Calculations on tetragonal YFe$_8$Al$_4$ intermetallic (space group I4/mmm) with r²SCAN yield a volume of 14 A^3/atom.
Calculations on rhombohedral LaNiCl (lanthanum nickel chloride) (space group R$\bar{3}$m) with HSE yield a calculated smallest direct band-gap energy E$_g$,dir of 0.68 eV and a calculated band gap with SOC of 0.52 eV.
Calculations on the half-Heusler LiInGe(211) surface with r²SCAN yield a surface formation energy of 0.8 J/m².
Calculations on cubic Li$_3$HgN (lithium mercury nitride) (space group Pm$\bar{3}$m) with r²SCAN yield a modulus of rigidity of 32 GPa and a Young's modulus of elasticity of 78 GPa.
With r²SCAN, we obtain for LiInAs2O7 (space group C2) a volume of 13 A^3/atom.
With r²SCAN+rVV10, we obtain for rhombohedral Mg$_2$BiN (magnesium bismuth nitride) (space group R$\bar{3}$m) a modulus of rigidity of 40 GPa and a Young's modulus of elasticity of 102 GPa.
Calculations on the (320) surface of Tl3S2 (space group P21/m) with r²SCAN+rVV10 yield a surface formation energy of 0.3 J/m².
Calculations on the (001) surface of Sc2GeTe4 (space group C2/m) with r²SCAN yield a surface formation energy of 0.2 J/m².
With derived from r²SCAN and from the RPA on formation and cohesion (on r²SCAN's orbitals), we obtain for WC-type CrC (space group P-6m2) a RPA formation energy minus that of the density functional of -0.115 eV atom⁻¹.
With r²SCAN, we obtain for monoclinic Y$_5$Au$_2$ intermetallic (space group C2/c) a calculated bandgap of 0.0 eV.
With revTPSS, we obtain for orthorhombic La$_2$Os intermetallic (space group Pnma) a volume of 27 A^3/atom.
Calculations on rhombohedral AgBiS$_2$ (silver bismuth sulfide) (space group R$\bar{3}$m) with r²SCAN yield a volume of 22 A^3/atom. In the lab, AgBiS2 (P-3m1) shows a volume of 22.79 Å³/atom (diffraction).
Calculations on Li8Ti4O11 (space group P1) with r²SCAN yield a net magnetic moment μ of 0.0 μB/atom.
With r²SCAN, we obtain for the (310) surface of tetragonal Ta$_5$Ge$_3$ (tantalum germanide) (space group I4/mcm) a surface formation energy of 2.2 J/m².
With GGA-PBEsol, we obtain for the (110) surface of tetragonal Mg$_2$Ni$_2$H$_5$ (magnesium nickel hydride) (space group P4/mmm) (non-spin-polarized) a WF of 4.1 eV.
With r²SCAN+U, we obtain for monoclinic KV$_3$O$_7$ (potassium vanadium oxide) (space group C2/m) a modulus of rigidity of 41 GPa and a Young's modulus of elasticity of 103 GPa.
Calculations on triclinic AgCrO$_4$ (silver chromium oxide) (space group P$\bar{1}$) with HSE yield a volume of 16 A^3/atom.
Calculations on hexagonal MgMn$_2$ intermetallic (space group P6$_3$/mmc) with r²SCAN yield a site magnetic moment (max.) of 3.72 Bohr magnetons, a magnetic polarization J of 0.00 T, an absolute spin polarisation at the Fermi level of 0.00 % and a lowest energy among non-FM spin configurations, referenced to FM of -230 meV per magnetic atom.
Calculations on tetragonal MnRu$_3$Si$_8$ (manganese ruthenium silicide) (space group P4/mmm) with r²SCAN yield a site magnetic moment (max.) of 0.82 Bohr magnetons, a magnetic polarization J of 0.03 T, an absolute spin polarisation at the Fermi level of 19 % and a lowest energy among non-FM spin configurations, referenced to FM of 37 meV per magnetic atom.
Calculations on C15 CaIr2 (space group Fd-3m) with r²SCAN yield a volume of 18 A^3/atom.
With HSE, we obtain for Sr2O(CN2) (space group C2/c) a calculated smallest direct band-gap energy E$_g$,dir of 4.71 eV.
Calculations on orthorhombic Ca$_2$Si$_2$AsP$_3$ (space group Cmm2) with r²SCAN yield a formation enthalpy of -0.5 eV atom⁻¹.
With HSE, we obtain for orthorhombic LiCaAs (lithium calcium arsenide) (space group Pnma) a calculated bandgap of 1.8 eV.
With r²SCAN+DMFT at 600 K with a fixed double counting, we obtain for orthorhombic Ti$_2$Co$_3$Pt$_3$ intermetallic (space group Pmmm) a smaller of the magnetic-ion shares of the valence and conduction band edge states in DMFT, taken as 0 when no gap exists or a wide band sets it of 0.00 %.